[revTPSS] trigonal AgGaTe₂ [P3m1] (remark: doubtful: it includes the strain energy of another functional's geometry): formation energy = 0.1 eV per atom [measured: AgGaTe2 (I-42d): formation enthalpy -140.2 kJ/mol]
[PET-OMAD-S (machine-learned potential)] orthorhombic YAg [Cmcm]: formation energy = -0.3 eV per atom [measured: YAg (Pm-3m): formation enthalpy -53.6 kJ/mol]
[PBEsol] rhombohedral Nb₂VMoC₄ [R3m]: bulk modulus = 327 GPa
[HISS+SOC] trigonal HfZr₂Se₃Te₃ [P31m] (remark: doubtful: it includes the strain energy of another functional's geometry): energy of mixing from ZrSeTe and HfSeTe in the P3m1 structure = -0.070 meV/atom
[HISS+SOC] trigonal Mg₂Cu₃Sb [P3̄m1]: theoretical band gap = 0.0 eV
[MS-PBEl] cubic RhPt [Pm3̄m]: density of states within about 0.2 eV of the Fermi level = 1.415 states/eV per atom, mean Fermi velocity = 3.928 10⁵ m/s
[GFN1-xTB (tight binding)] rhombohedral InGa₅BAs₇ [R3m]: volume = 23 Å³ per atom
[HISS] orthorhombic WRh₂ [Immm]: volume = 14 Å³ per atom
[HSE06] rhombohedral LaNiAl₄Ge₂ [R3̄m], +2% biaxial strain in the (0001) plane, other dimensions held: density of states within about 0.2 eV of the Fermi level = 0.180 states/eV per atom, energy relative to the unstrained cell = 10.52 meV/atom, mean in-plane stress, positive in tension = 4.114 GPa
[r2SCAN] monoclinic PbBiO₂F [P2₁/m]: lowest optical phonon at the zone centre (negative if imaginary) = 47.35 cm⁻¹, mean electronic relative permittivity = 4.622, long-wavelength refractive index (mean over directions) = 2.150
[PET-MAD-S 1.6 (machine-learned potential)] orthorhombic V₂ReCuAs₂ [Imma]: volume = 14 Å³ per atom
[PBEsol] tetragonal LiSr₂NSe [P4/mmm]: volume = 21 Å³ per atom
[HSE06] orthorhombic SrCa₃Au₄Sb₄ [Fmm2] (remark: doubtful: the cell and its end members may not have kept one structure): energy of mixing from SrAuSb and CaAuSb in the P-6m2 structure = 4.590 meV/atom
[rev-vdW-DF2] fluorite-type PtAl2 [Fm-3m]: volume = 17 Å³ per atom [measured: volume 17.20 Å³/atom (diffraction)]
[SevenNet-l3i5 (machine-learned potential)] tetragonal BeMg₂CdTe₄ [P4̄2m]: shear modulus (Hill average) = 15.22 GPa, Young's modulus (Hill average) = 40.41 GPa, highest zone-centre vibration of the computed cell = 334.1 cm⁻¹, energy of mixing from BeCd3Te4 and BeMg3Te4 in the P-43m structure = 0.524 meV/atom, Poisson's ratio (Hill average) = 0.328, longitudinal speed of sound in a polycrystal = 3.664 km/s
[mBEEF] tetragonal Ga₂AlN₃ [I4̄m2], -2.25% biaxial strain in the (110) plane, other dimensions held: energy relative to the unstrained cell = 19.93 meV/atom, mean in-plane stress, positive in tension = -12.14 GPa
[HSE06+BSE] H3SBr [R3m], -1.5% uniaxial strain along [1-100]: binding energy of the lowest direct exciton = 0.815 eV, energy of the lowest bright exciton = 4.979 eV, refractive index at 589 nm with excitons = 2.190
[PBEsol+DMFT] tetragonal HfRh₄Zn₂Si [P4/mmm]: largest lasting moment of a d shell in the paramagnet = 0.027 μB, largest instantaneous moment of a d shell = 1.137 μB, mass enhancement of the quasiparticles = 1.059
[PBEsol] Pd3Cu5 [Cmmm], +1.6% uniaxial strain along [001]: volume = 13 Å³ per atom
[PBEsol] post-perovskite MgSiO₃: bulk modulus = 213 GPa [measured: bulk modulus 205.4 GPa (post-perovskite, zero-pressure value from equation-of-state fit to high-pressure data, laser-heated diamond anvil cell)]
[PET-OMat-S (machine-learned potential)] hexagonal Mo₂Co₃Ni [P6̄m2]: formation energy = 0.2 eV per atom
[r2SCAN] tetragonal MoNi₃Zn₂ [P4/mmm] (remark: without LO-TO splitting): highest zone-center phonon frequency = 265 cm⁻¹
[HSE06] AlSb [F-43m]: theoretical smallest direct gap = 2.216 eV [measured: smallest direct gap 2.22 eV]
[PET-OMat-S (machine-learned potential)] tetragonal Pd₈Ga [I4/mmm]: formation energy = -0.2 eV per atom
[LDA] tetragonal Ba₂Zn₂AsSbF₂ [P4mm], -1.5% uniaxial strain along [100]: energy relative to the unstrained cell = 1.064 meV/atom, uniaxial stress, positive in tension = -1.239 GPa
[SevenNet-0 (machine-learned potential)] tetragonal Ba₂Ca₂As₂O [I4/mmm] (remark: without LO-TO splitting): highest zone-center phonon frequency = 236 cm⁻¹
[PBEsol] Mg2In2O5 [R3m] (remark: without LO-TO splitting): highest zone-center phonon frequency = 667 cm⁻¹
[mBEEF] orthorhombic RuFeO₃ [Amm2] (remark: not the ground state; doubtful): volume = 12 Å³ per atom
[r²SCAN+SOC] tetragonal CuInSnTe₄ [I4̄]: volume = 34 Å³ per atom
[rSCAN] tetragonal TlNaS [P4/nmm]: mean electron effective mass = 0.29 electron masses
[PBEsol] trigonal HfZrO [P3m1]: density of states within about 0.2 eV of the Fermi level = 0.294 states/eV per atom, mean Fermi velocity = 5.175 10⁵ m/s, shear modulus (Hill average) = 100.0 GPa, Young's modulus (Hill average) = 253.6 GPa, elastic constant C11 = 321.4 GPa, elastic constant C12 = 99.60 GPa
[HSE06] NaGaSiO4 [I-4]: theoretical band gap = 6.0 eV